Computed values

[r2SCAN+rVV10] Rb₂NaRhCl₆ (P3̄m1, no. 164): volume = 26.8 Å³ per atom
[r²SCAN] GdCm(PO₄)₂ (I4̄m2, no. 119): volume = 12.7 Å³ per atom
[r²SCAN] LiY2NbO6 (P21/c): volume = 11.8 Å³ per atom
[r²SCAN] Y₄Ag (I4/m, no. 87): volume = 29.7 Å³ per atom
[r²SCAN] YFe₂Co₂B (Cmm2, no. 35): volume = 12.8 Å³ per atom
[r²SCAN] Mg3BeAl8O16 (P63mc): volume = 9.1 Å³ per atom; vs lab value: volume 9.17 Å³/atom (diffraction)
[r²SCAN] LuGa₃ (Pm3̄m, no. 221): volume = 18.0 Å³ per atom; vs lab value: volume 18.11 Å³/atom (diffraction)
[r²SCAN] LaPd₂Si₂ (P4/nmm, no. 129): volume = 18.4 Å³ per atom